Calculated properties

When Cs2F6RbY (Fm-3m) is measured, the volume is 22.29 Å³/atom (diffraction). Calculations on Cs₂F₆RbY [Fm3̄m, cubic] with r2SCAN meta-GGA yield a mean atomic volume of 22 A^3/atom.

Calculations on AsNiTi [P6̄2m, hexagonal] with r²SCAN+rVV10 yield a mean atomic volume of 14 A^3/atom.

Calculations on CrLiMnO₃ [C2, monoclinic] with r²SCAN+U yield a mean atomic volume of 10 A^3/atom.

With r2SCAN meta-GGA, we obtain for AgCFKO₃ [Pmc2₁, orthorhombic] a mean atomic volume of 15 A^3/atom.

Experimentally, In2S4Zn (Fd-3m) has a volume of 21.21 Å³/atom (diffraction). Calculations on cubic In₂S₄Zn [Fd3̄m, cubic] with r2SCAN meta-GGA yield a mean atomic volume of 22 A^3/atom.

Calculations on AlCoLu [P3m1, trigonal] with r2SCAN meta-GGA yield a mean atomic volume of 17 A^3/atom.

With r2SCAN meta-GGA, we obtain for Au₂BeGa₂ [P3̄m1, trigonal] a mean atomic volume of 16 A^3/atom.

In experiments on O3W (P21/c), the volume is 13.22 Å³/atom (diffraction). Calculations on O₃W [R3, rhombohedral] with r²SCAN+rVV10 yield a mean atomic volume of 13 A^3/atom.

Calculations on CaNaSe₄V₂ [P2/m, monoclinic] with r²SCAN+rVV10 yield a mean atomic volume of 21 A^3/atom.

Calculations on O₈ScTaZr₂ [I4̄2m, tetragonal] with r2SCAN meta-GGA yield a mean atomic volume of 11 A^3/atom.

Measurements on KNdO8S2 (P-1) find a volume of 13.70 Å³/atom (diffraction). Calculations on KNdO₈S₂ [P1̄, triclinic] with r²SCAN+rVV10 yield a mean atomic volume of 13 A^3/atom.

With r2SCAN meta-GGA, we obtain for MnPtGe [Pnma] a mean atomic volume of 16 A^3/atom.